First-principles data

Formula & Space group & Method & Result & experimental value \\
\hline
Ti3Mo5 & Fmmm, #69 & r²SCAN & density 8.243 g/cc; average nearest-neighbor distance 2.684 Å; a 6.302 Å; b-axis lattice constant 8.692 Å; lattice parameter c 9.170 Å; average distance from the Ti site to its 8 nearest neighbors 2.733 Å & - \\
Na2ThCl6 & P-31m, #162 & r2SCAN+D3(BJ) & density 3.193 g/cc; average nearest-neighbor distance 2.719 Å; a 7.069 Å; lattice parameter c 5.898 Å; average bond length from Cl to its 3 closest atoms 2.765 Å & - \\
barium hexafluoroplumbate (BaPbF6) & R-3m, #166 & r²SCAN & density 6.003 g/cc; average nearest-neighbor distance 2.163 Å; a 7.609 Å; lattice parameter c 7.589 Å; average distance from the Pb site to its 6 nearest neighbors 2.073 Å & a = 7.45, c = 7.53 Å (diffraction) \\
Hf3TeSe2H3I3 & Cm, #8 & HSE06+D3 & density 7.858 g/cc; average nearest-neighbor distance 2.450 Å; a 6.340 Å; b-axis lattice constant 10.98 Å; lattice parameter c 7.606 Å; angle between the a and c axes of the conventional cell 106.0 ° & - \\
Ba2CaCdC4O12 & Pm & r²SCAN & density 4.204 g/cc; average nearest-neighbor distance 1.529 Å; a 6.577 Å; b-axis lattice constant 5.212 Å; lattice parameter c 8.021 Å; angle between the a and c axes of the conventional cell 106.6 ° & - \\
RbNaAu4P2 & I-4 & PBEsol & density 6.791 g/cc; average nearest-neighbor distance 2.611 Å; a 5.649 Å; lattice parameter c 14.69 Å; average distance from the Na site to its 20 nearest neighbors 4.107 Å & - \\
La3LuSe4F4 & Imm2, #44 & HSE06 & density 5.370 g/cc; average nearest-neighbor distance 2.540 Å; a 5.771 Å; b-axis lattice constant 8.551 Å; lattice parameter c 12.33 Å; average bond length from Lu to its 3 closest atoms 2.278 Å & - \\
Nb3Mo3Al2C4 & P3m1, #156 & PBEsol & density 7.271 g/cc; average nearest-neighbor distance 2.255 Å; a 3.058 Å; lattice parameter c 18.85 Å; average distance from the Nb site to its 3 nearest neighbors 2.143 Å & - \\